crystal; symmetry; method; remark; result; lab value
rhombohedral Ni3Se8; R-3, No. 148; DFT (PBEsol); -; volume 18 Å³ per atom; -
tausonite (STO); -; r2SCAN, without spin-orbit coupling, over all directions; -; mean electron mass 0.69 electron masses; electron mass 1.8 mₑ (roughly, a density-of-states mass, at light doping, below 9 K, from the electronic specific heat, on Nb-doped single crystals)
orthorhombic Nd2ThSi4; Immm, No. 71; DFT (r2SCAN); -; volume 22 Å³ per atom; -
monoclinic Lu6In5BO18; Cm, No. 8; r2SCANh; -; energy of formation -2.8 eV per atom; -
Sr2TmBiO6; P21/c; hybrid DFT (HSE06); 4f levels left out; computed band gap 3.8 eV; -
monoclinic Zr2CoCuGe2; P21/m, No. 11; DFT (r2SCAN); -; volume 16 Å³ per atom; -
rhombohedral LaSiTe3; R-3, No. 148; r2SCAN+rVV10; -; volume 36 Å³ per atom; -
tetragonal NpSi2 (neptunium disilicide); I41/amd, No. 141; DFT (r2SCAN); -; "density 8.55 g/cm³; energy above competing phases -148 meV/atom; cohesive energy 5.11 eV/atom; states at Fermi level 0.69 per eV per atom"; density 9.03 g/cm³ (ThSi2 type, X-ray)